Benchmark for USb2O6 (C2/m)

Volume. Calculations give 16.31 Å³/atom with GGA-PBE, 14.87 Å³/atom with r²SCAN+D4, 14.51 Å³/atom with HSE06+D3(BJ), 14.67 Å³/atom with r²SCAN+U+rVV10, 15.28 Å³/atom with rVV10, 14.67 Å³/atom with r²SCAN+rVV10, 14.82 Å³/atom with PET-MAD-S 1.6+D3(BJ) (machine-learned potential), 14.79 Å³/atom with PET-OMat-S+D3(BJ) (machine-learned potential), 15.18 Å³/atom with MACE-MPA-0+D3(BJ) (machine-learned potential), 15.31 Å³/atom with r²SCAN and 14.81 Å³/atom with r²SCAN+D3(BJ). In the lab it is 14.96 Å³/atom (diffraction).